{"formula": "C2H6N10O2", "sg": "P-1", "xc": "HSE06+D3", "lattice constant a [Å]": 4.712, "lattice constant b [Å]": 6.025, "lattice constant c [Å]": 6.803, "density [g/cm³]": 1.856, "mean distance to the nearest neighbour [Å]": 1.208, "shortest distance from O to its first shell of neighbours [Å]": 1.303, "expt.": "a = 4.751, b = 5.91, c = 6.702 Å (single crystal, 298 K, single-crystal X-ray diffraction, on the paper's own axes)"}
{"formula": "In₄NSb₃", "sg": "P3m1", "xc": "r2SCAN+SOC", "volume [Å³ per atom]": 30.0}
{"formula": "Mo3Co4Sn2", "sg": "P-3m1", "case": "+2.25% shear strain between [1-100] and [0001]", "xc": "WC", "density of states within about 0.2 eV of the Fermi level [states/eV per atom]": 1.147, "spin polarisation near the Fermi level [%]": -30.07, "largest spin moment on one atom [μB]": 1.343}
{"formula": "Y₂Sc₂O", "sg": "P4/mmm", "case": "under 4 GPa pressure", "xc": "PBEsol", "volume [Å³ per atom]": 19.8}